Q: What does rSCAN give for a (100)-oriented surface of AsPRh (No. 4) (d_slab = 16.2 Å) (remark: doubtful: it includes the strain energy of another functional's geometry)?
A: The surface energy σ is 1.1 J/m^2.

Task: estimate the DFT-HSE06 result for La2O (No. 123).
Answer: density of states within about 0.4 eV of the Fermi energy 0.729 states/eV per atom

Task: estimate the DFT-PBEsol result for a (100)-oriented surface of Ba2Bi2Sn (No. 127) (d_slab = 21.0 Å) (remark: doubtful).
Answer: density of states within about 0.2 eV of the Fermi energy 0.485 states/eV per atom

Task: estimate the TM result for a slab model of the (0001) surface of Cr3N2 (~7 Å thick, outermost N replaced by C).
Answer: work function 6.0 eV

Task: estimate the HISS result for a (10-10)-oriented surface of Al2Fe3Si (No. 194) (d_slab = 12.4 Å) (remark: doubtful: it includes the strain energy of another functional's geometry).
Answer: surface energy σ 1.6 J/m^2

Q: What does DFT-HSE06 give for a slab model of the (010) surface of Cd4S5Zn (approximately 10 Å thick, {110} in cubic notation, with tellurium replacing the outermost sulfur)?
A: The calculated minimum vertical band gap is 1.671 eV.

Task: estimate the DFT-HSE06 result for Ce substituting for Ti in cubic SrTiO3 (Pm-3m) (1 in 8).
Answer: calculated largest energy gap near the Fermi level 3.390 eV and calculated E_LUMO − E_HOMO 3.390 eV
Experimentally, undoped SrTiO3 (Pm-3m) has a band gap of 3.2 eV (bulk).

Task: estimate the DFT-PBEsol result for Sc substituting for Ta in L12 TaIr3 (Pm-3m) (1 in 8).
Answer: density of states within about 0.4 eV of the Fermi energy 0.474 states/eV per atom

Q: What does DFT-r2SCAN give for PdAu2Sn4 (C2/m)?
A: The density of states within about 0.4 eV of the Fermi energy is 0.388 states/eV per atom.

Q: What does DFT-r2SCAN give for Co_Cu in Cu4Ga8Y (No. 12) (sublattice concentration 1/8)?
A: The a is 10.12 Å, the unit-cell edge length b is 8.638 Å, the lattice constant c is 5.197 Å, the average distance from the impurity site to the 10 nearest atoms is 2.558 Å and the volume change per atom is -1.505 %.

Task: estimate the DFT (LDA) result for a (110)-oriented surface of C3Ti2Zr (No. 139) (d_slab = 6.7 Å) (remark: doubtful: it includes the strain energy of another functional's geometry).
Answer: surface energy σ 2.0 J/m^2

Task: estimate the DFT-PBEsol result for O8Pb2Ti3 (No. 12) (remark: without LO-TO splitting).
Answer: highest phonon wavenumber at q = 0 (without LO–TO splitting) 662 cm^-1

Task: estimate the HSEsol result for a two-dimensional crystal of Mo3Se4Te4W (No. 8) (1-layer).
Answer: calculated minimum vertical band gap 1.914 eV

Q: What does DFT-HSE06 give for a (100)-oriented surface of H4KMgRb (No. 107) (d_slab = 6.1 Å)?
A: The ionisation energy is 4.0 eV.

Q: What does DFT (LDA) give for V_Mg× (next to 9 Mg and 3 Ni) in Mg5Ni (No. 189) (36 atoms/cell)?
A: The density of states within about 0.4 eV of the Fermi energy is 0.474 states/eV per atom.

Q: What does DFT-r2SCAN give for a neutral Sc vacancy in Sc4Os7Ge6 (Im-3m) (34-atom cell)?
A: The average outward displacement of the defect's nearest neighbors is -0.106 Å and the displacement d_max of the most displaced host atom is 0.153 Å.

Task: estimate the HISS result for a (100)-oriented surface of plutonium oxychloride (PuOCl) (No. 129) (d_slab = 3.9 Å).
Answer: largest on-site spin moment 4.233 μ_B

Task: estimate the DFT-PBEsol result for CNTaW (No. 187).
Answer: heat of formation -0.6 eV atom⁻¹

Task: estimate the DFT-HSE06 result for K_Y in M-type yttrium tantalate (sublattice concentration 1/8).
Answer: calculated largest energy gap near the Fermi level 3.088 eV, calculated E_LUMO − E_HOMO 2.218 eV, net μ_spin per cell 2 μ_B and largest on-site spin moment 0.702 μ_B
Measurements on undoped YTaO4 (C2/c) find an optical gap of 5.0 eV (single crystal, absorption edge from Tauc plots of polarized transmittance).

Task: estimate the DFT-HSE06 result for a (100)-oriented surface of AsSbSr3 (No. 59) (d_slab = 7.1 Å).
Answer: surface energy σ 0.7 J/m^2

Task: estimate the SCAN+rVV10 result for In substituting for Ti in Mg2ZrTiO6 (P4mm) (1 in 4) (remark: doubtful: it includes the strain energy of another functional's geometry).
Answer: substitution energy 7.7 eV

Task: estimate the DFT-r2SCAN result for O_i× in Br4Cs3Rb (No. 139) (relative to the pure elements, supercell of 32 atoms).
Answer: E_form 1.2 eV

Q: What does rigid-ion Morse (force field) give for Ge2O6Zr (No. 162)?
A: The elastic stiffness constant C44 is 175.7 GPa, the Hill-averaged Poisson ratio is 0.262, the polycrystalline longitudinal sound velocity is 8.914 km/s, the isotropic aggregate V_S is 5.062 km/s and the Θ_D (elastic) is 766.5 K.

Q: What does DFT (LDA) give for Pb_Pd (site 3 of 4) in BiO4Pd2 (No. 2) (sublattice concentration 1/8) (remark: doubtful: it includes the strain energy of another functional's geometry)?
A: The substitution energy is -0.1 eV.